Computed values

We ran hybrid DFT (HSE06) on Re5Ag3 [Cmm2] (on the lattice of Nb5Ag3) and found that its near-Fermi-level density of states (DOS, window half-width ≈ 0.2 eV) is 0.776 states/eV per atom.
When C5H3ClN2O2 [P1] (at 2 GPa) is calculated with r2SCAN+D4, the atomic volume is 10.2 Å³/atom. Measurements on C5H3ClN2O2 (P1) at ambient pressure find a volume of 11.50 Å³/atom (100 K, diffraction).